Calculated properties

CoPtCu3 (space group Cm) | AM05 | net spin moment 0.32 Bohr magnetons per atom
wolframite-type magnesium tungstate, P$_{O}$ center (next to 1 W), substituted fraction x = 1/16 | HSE06 | a 4.842 Å | b lattice parameter 6.303 Å | length of lattice vector c 4.934 Å | mean shortest interatomic distance from the doping site 1.725 Å | ΔV$_{atom}$/V$_{atom}$ 12.87 %
Ga$_{2}$Al$_{2}$N$_{3}$As (space group #1), Ge$_{As}$ center (next to 1 Al and 3 Ga), substituted fraction x = 1/4 | HSE06 (remark: doubtful: it includes the strain energy of another functional's geometry) | substitutional energy 0.99 eV
La$_{3}$Cu$_{2}$BiO$_{8}$ (space group #99) | r²SCAN | spin polarisation near the Fermi level -1.04 % | highest spin moment of any atom 0.037 μ_B
PdAg$_{4}$Sn(010) slab (space group #12), d$_{slab}$ = 8.5 Å | HSE06 | calculated energy band gap 0.00 eV
Bi$_{2}$SSeI$_{2}$, Te$_{I}$ center (site 2 of 2) in a sheet, substituted fraction x = 1/12 | BLYP (remark: doubtful) | E$_{vac}$ − E$_{CBM}$ 5.61 eV
IrNiCuGa$_{3}$ (space group #99) | r²SCAN | volume per atom 13.0 Å3/atom
D022-TiNi$_{3}$ | GGA-PBEsol | volume per atom 11.3 Å3/atom; vs measured: TiNi3 (P63/mmc): volume = 11.67 Å³/atom (diffraction)
MoRh$_{6}$Ge (space group #123) | vdW-DF3-opt1 | electronic DOS in a window of about ±0.4 eV centered on the Fermi energy 0.706 states/eV per atom
NaBS2 (space group R-3c), Te substituting for S (2-fold site), 1 in 24 | vdW-DF3-opt2 | calculated largest eigenvalue gap in the neighborhood of the Fermi level 2.303 eV | calculated energy separation between the highest filled and lowest empty states 2.303 eV
AlCl3 (space group R-3), sheet, 1 layer | rVV10 (remark: doubtful) | m$_{h}$* (harmonic average over directions) 1.987 m_0
Zr$_{2}$InAl(100) slab (space group #119), d$_{slab}$ = 4.1 Å | r²SCAN+D3(BJ)-ATM | vacuum work function 3.80 eV
Hf$_{3}$FePt$_{12}$ (space group #123), neutral Va$_{Hf}$ center (site 1 of 2), periodic cell with 32 atoms | GGA-PBEsol | electronic DOS in a window of about ±0.4 eV centered on the Fermi energy 0.684 states/eV per atom | spin polarisation near the Fermi level -14.49 % | total magnetic moment per cell 9.433 μ_B | highest spin moment of any atom 3.446 μ_B
MgIn2 (space group I4/mmm), Pb substituting for Mg, 1 in 9 | PET-OMat-S (machine-learned potential) | substitutional energy 0.36 eV
Fe5Si2Ge (space group I4/mmm) | GGA-PBEsol | calculated energy band gap 0.00 eV
PdNiSb (space group F-43m), Pb substituting for Sb, 1 in 8 | HSE06 (remark: doubtful: it includes the strain energy of another functional's geometry) | substitutional energy 0.81 eV
iron(II,III) oxide (space group #141), Os$_{Fe}$ center (6-fold site), substituted fraction x = 1/12 | r²SCAN (remark: doubtful) | substitutional energy 2.43 eV
LaAuSTe (space group #166), nanosheet, 2-layer stack | HSE06+D3(BJ) (remark: doubtful) | E$_{vac}$ − E$_{CBM}$ 4.90 eV
germanium monoxide, nanosheet | GGA-PBEsol | E$_{vac}$ − E$_{CBM}$ 3.04 eV
TaRh, slab model of the (001) surface, ~11 Å slab cut parallel to {0001} of the hexagonal parent structure, with Ir occupying the outermost Rh sites | LDA | vacuum work function 4.80 eV
Cr3CN (space group Cmcm) | r²SCAN | electronic DOS in a window of about ±0.4 eV centered on the Fermi energy 0.845 states/eV per atom
Ta$_{2}$TiMo$_{5}$ (space group #69) | AM05 | electronic DOS in a window of about ±0.4 eV centered on the Fermi energy 0.781 states/eV per atom
Ti$_{2}$CoGa(110) slab (space group #123), d$_{slab}$ = 9.8 Å | r²SCAN+rVV10 | electronic DOS in a window of about ±0.2 eV centered on the Fermi energy 0.939 states/eV per atom
InBiO$_{4}$ (space group #13), neutral In$_{Bi}$ center, 24-atom host supercell, chemical potentials taken from the elemental phases | rMS-RPBEl (remark: doubtful: it includes the strain energy of another functional's geometry) | ΔE$_{f}$ 1.05 eV
In4PAsSb2 (space group P3m1), Bi substituting for As, 1 in 4 | r²SCAN+rVV10 | substitutional energy 0.76 eV
Cs$_{2}$YbBrCl$_{3}$ (space group #71) | r²SCAN | average Br nearest-neighbor distance 2.792 Å
Ba$_{6}$PdAu$_{2}$Ag (space group #146), neutral Va$_{Ba}$ center (site 2 of 2), periodic cell with 30 atoms | r²SCAN | average outward displacement of the defect's nearest neighbors -1.270 Å | maximum displacement of a host atom from its unrelaxed position 4.367 Å
In$_{3}$Ga$_{2}$AlAs$_{6}$ (space group #25), neutral Al$_{Ga}$ center, 24-atom host supercell, chemical potentials taken from the elemental phases | r²SCAN | ΔE$_{f}$ -0.39 eV
Ti$_{4}$AgZn(110) slab (space group #123), d$_{slab}$ = 6.2 Å | HSE06 | calculated energy band gap 0.00 eV
Cs$_{2}$IrOCl$_{5}$(001) slab (space group #63), d$_{slab}$ = 12.9 Å | HISS | calculated energy band gap 3.42 eV
1T-Li$_{2}$NiO$_{2}$ | GGA-PBEsol | net spin moment 0.40 Bohr magnetons per atom
Ta2Te3, I substituting for Te (site 1 of 3) in a sheet, 1 in 18 | GGA-PBEsol | electronic DOS in a window of about ±0.4 eV centered on the Fermi energy 0.358 states/eV per atom